First-principles data

Within r2SCAN with HSE06 band edges, a Ba<sub>K</sub> center in K<sub>2</sub>ZrSi<sub>3</sub>O<sub>9</sub> (space group P6<sub>3</sub>/m) (remark: further charges may be stable) is found to have a zero phonon line (hole capture at charge 0) of 5.36 eV, a relaxation energy (hole capture at charge 0) of 1.25 eV, a mean phonon energy (hole capture at charge 0) of 84 meV, a lower bound on the Huang Rhys factor (hole capture at charge 0) of 14.8, a classical barrier to nonradiative capture (hole capture at charge 0) of 3.38 eV and an emission peak if radiative (hole capture at charge 0) of 4.11 eV.
Within HSE, a La<sub>Sc</sub> center in La<sub>2</sub>ScAlO<sub>6</sub> (space group P2<sub>1</sub>/c) is found to have a transition level above valence band (+2/+1) of 0.11 eV, a transition level below conduction band (+2/+1) of 5.79 eV, a transition level above valence band (+1/0) of 0.51 eV and a transition level below conduction band (+1/0) of 5.40 eV.
The (111) surface of beta-SnSe (space group Cmcm) (ending in SnSe over SnSe, from the bulk band edges) was studied in r2SCAN+rVV10, where its electron affinity equals 4.31 eV. When SnSe (orthorhombic (GeS-type, Pnma)) is measured, the electron affinity is 4.03 eV ((100) face, photoemission plus optical absorption).
A V<sub>Mg</sub> center in Mg<sub>3</sub>ZnO<sub>4</sub> (space group Pm-3m) was studied in r2SCAN with HSE06 band edges (remark: further charges may be stable), where its unpaired electrons (charge -1) equals 1 and its unpaired electrons (charge -2) equals 0.00.